First-principles data

EAM (force field) gives Fe₂Pd₈Au [C2/m, No. 12] a lowest optical phonon frequency at Γ (imaginary shown as negative) of 82.37 cm⁻¹.
HSE06 gives the (010) surface of Pd4Ni2Ge2Si [Amm2] (21.7 Å film) an electron work function of 4.6 eV.
HSE06 gives Ga-site Si (Si_Ga) (site 3 of 3) in ordered Ga₀.₃₇₅Al₀.₆₂₅P₀.₆₂₅As₀.₃₇₅ [Cm, No. 8] (1 in 6) a computed largest E_g near the Fermi energy of 1.927 eV and a computed ε(lowest unoccupied) − ε(highest occupied) of 0.000 eV.
LDA gives K2MgZrSeS3 [Pm] a computed band-gap energy of 0.9 eV.
r²SCAN+SOC gives In-site Cd (Cd_In) in Rh₇In [Fm3̄m, No. 225] (1 in 4) (remark: doubtful: it includes the strain energy of another functional's geometry) a substitution energy E_sub of 0.9 eV.
r²SCAN+D3(BJ)-ATM predicts that the (010) surface plane of Zr₅CN₄ [Immm, No. 71] (4.6 Å film) has a surface energy per unit area of 1.9 J m-2.
HSE06 gives S-site N (N_S) (site 2 of 5) in Mo₃S₅Se [P3m1, No. 156] (1 in 20) a computed ε(lowest unoccupied) − ε(highest occupied) of 0.000 eV.
RPA@PBEsol predicts that Mn₄AlZn₃ [Im3̄m, No. 229] (remark: doubtful: it includes the strain energy of another functional's geometry) has an alloy formation enthalpy from the Pm3̄m parent compounds MnAl and MnZn of 27.27 meV per atom.
PBEsol gives a film, in (110) orientation, of In₂Te (about 12 Å thick, with Tl for the outermost In) a mean NN distance of 2.954 angstrom, a vertical distance between the top and bottom atoms of 11.12 angstrom and a first-neighbor distance from a substitutional site to the film's host atoms of 3.124 angstrom.
r²SCAN+SOC gives In-site Ag (Ag_In) in PdAu₄In₂ [Cmmm, No. 65] (1 in 8) (remark: doubtful: it includes the strain energy of another functional's geometry) a substitution energy E_sub of 0.6 eV.
PBEsol gives Fe₂PtAu [P4/mmm, No. 123] a cell volume per atom of 14 Å^3/atom.
optB88-vdW predicts that the (110) surface of V2NbTa2C5 [I4/mmm] (4.3 Å film) (remark: doubtful: it includes the strain energy of another functional's geometry) has a surface energy per unit area of 1.8 J m-2.
WC predicts that a neutral vacancy on the Co sublattice (V_Co) in inverse Heusler Fe₂CoSi (32-atom cell) has a density of states N(E) averaged over approximately E_F ± 0.4 eV of 0.615 states/eV per atom, a DOS spin polarization near E_F of 12.03 %, a total spin magnetic moment of the cell of 36.49 μ_B and a maximum spin magnetic moment on a single atom of 2.523 μ_B.
r2SCAN gives Ir-site Pd (Pd_Ir) (13-fold site) in Ir₃Si [I4/mcm, No. 140] (1 in 24) a density of states N(E) averaged over approximately E_F ± 0.4 eV of 0.543 states/eV per atom.
r2SCAN predicts that ScNiGa2 [Cmcm] has a compression modulus of 119 GPa.
optB88-vdW gives a freestanding sheet of Ni₅AsTe₂ [I4/mmm, No. 139] (2 layers) an electron work function of 4.3 eV.
r²SCAN+rVV10 gives a neutral vacancy on the N sublattice (V_N) in CrHfCN [Cm, No. 8] (32-atom cell) (remark: doubtful: the moment doesn't fit the electron count, so bands are partly filled on this k-mesh) a total spin magnetic moment of the cell of 0.749 μ_B and a maximum spin magnetic moment on a single atom of 2.420 μ_B.
PBEsol gives a neutral vacancy on the Zr sublattice (V_Zr) (13-fold site) in Zr₆AuSn₂ [P31m, No. 157] (27-atom cell, from the pure elements) a formation energy of 3.1 eV.
MS-PBEl gives D022 TaAl3 [I4/mmm] a density of states N(E) averaged over approximately E_F ± 0.4 eV of 0.186 states/eV per atom.
HSE06+BSE predicts that YSeO₃F [P2₁/m, No. 11] has a binding energy E_b of the lowest-energy direct exciton of 1.592 eV, an energy of the lowest optically active exciton of 4.091 eV and a n(589 nm) with excitonic effects of 1.837.
LDA predicts that a neutral Sb-on-Se antisite (site 1 of 4) in TlSbSe2 [P1] (32-atom cell, from the pure elements) (remark: doubtful: it includes the strain energy of another functional's geometry) has a formation energy of 1.2 eV.
r2SCAN predicts that the (11-20) surface of YAgAl [P-6m2] (11.4 Å film) has a computed band-gap energy of 0.0 eV.
r2SCAN gives Ni-site Al (Al_Ni) (site 3 of 5) in Ni₇Cu₅ [Pmm2, No. 25] (1 in 21) a cell length a of 2.485 angstrom, a b lattice parameter of 7.491 angstrom, a cell length c of 7.044 angstrom, an average of the 12 shortest interatomic distances from the doping site of 2.511 angstrom and a relative change in volume per atom of 0.605 %.
r²SCAN+SOC gives the (110) surface of Ca3Mg4La [P4/mmm] (11.1 Å film) a density of states N(E) averaged over approximately E_F ± 0.2 eV of 0.996 states/eV per atom.
r2SCAN predicts that ordered CoIn₀.₁₂₅Ga₀.₁₂₅Al₀.₇₅ [Fmmm, No. 69] has a density of states N(E) averaged over approximately E_F ± 0.4 eV of 0.511 states/eV per atom and an alloy formation enthalpy from the Pmmm parent compounds Co₄GaAl₃ and Co₄InAl₃ of 9.510 meV per atom.
HSE06 gives the (110) surface plane of CdSe [P4₂/mnm, No. 136] (7.9 Å film) a computed band-gap energy of 2.4 eV. As measured, bulk CdSe (P63mc) has a band gap of 1.74 eV (300 K).
LDA predicts that a neutral vacancy on the vanadium sublattice (v_V) (site 1 of 5) in V₁₂Al₃Sn [Pmmm, No. 47] (32-atom cell) has a density of states N(E) averaged over approximately E_F ± 0.4 eV of 1.279 states/eV per atom.
PBEsol predicts that O-site Cl (Cl_O) in IrO₂ [Pa3̄, No. 205] (1 in 16) has a density of states N(E) averaged over approximately E_F ± 0.4 eV of 0.613 states/eV per atom.
SG4 gives the (100) surface plane of TaPt₂Ni [Pmmn, No. 59] (4.4 Å film) a density of states N(E) averaged over approximately E_F ± 0.2 eV of 0.979 states/eV per atom.
MGGAC predicts that Ir-site Co (Co_Ir) in TaIrGe [F4̄3m, No. 216] (1 in 8) has a computed largest E_g near the Fermi energy of 1.278 eV and a computed ε(lowest unoccupied) − ε(highest occupied) of 1.278 eV. Experimentally, undoped TaIrGe (cubic half-Heusler (LiAlSi-type), F-43m) has a band gap of 1.64 eV (ceramic, 300 K, UV-vis diffuse reflectance).
r2SCAN predicts that a neutral Ge-on-Si antisite (next to 4 Ge) in SnSiGe2 [Pm] (32-atom cell) has a computed ε(lowest unoccupied) − ε(highest occupied) of 0.000 eV.
HSE06 predicts that the (001) surface of VSi2O6 [C2/c] (5.0 Å film) has a CBM depth below vacuum of 4.5 eV.